DFT results

compound & space group & method & atomic volume [A^3/atom] & measured \\
\hline
GaZn$_{2}$Ni$_{12}$Hf & P4/mmm, tetragonal & r2SCAN & 11.4 & - \\
VMg$_{3}$O$_{4}$ & Pm$\bar{3}$m, cubic & r2SCAN+U & 9.6 & - \\
HfCrPtO$_{6}$ & P4$_{2}$nm, tetragonal & r2SCAN & 11.0 & - \\
UBi$_{2}$Rb$_{2}$Se$_{6}$ & C2/m, monoclinic & r2SCAN+rVV10 & 33.8 & - \\
AlTl$_{3}$Cl$_{6}$ & Cmc2$_{1}$, orthorhombic & r2SCAN+rVV10 & 32.2 & - \\
Sn$_{2}$TiInCl$_{8}$ & P$\bar{1}$, triclinic & r2SCAN+U+rVV10 & 28.3 & - \\
AuCs$_{4}$I$_{2}$Br & P2/m, monoclinic & r2SCAN+rVV10 & 51.2 & - \\
Mg$_{2}$CuLaS$_{4}$ & Cmcm, orthorhombic & r2SCAN & 19.3 & - \\
BaCu$_{2}$P$_{2}$O$_{8}$ & P$\bar{1}$, triclinic & r2SCAN & 12.4 & - \\
IrSr$_{2}$C & I$\bar{4}$2d, tetragonal & r2SCAN & 28.3 & - \\
AgI & P6$_{3}$mc, hexagonal & r2SCAN+rVV10 & 31.8 & AgI (P6mm): volume = 34.45 Å³/atom (diffraction) \\
Ga$_{5}$RhZr & P4/mmm, tetragonal & r2SCAN & 16.8 & - \\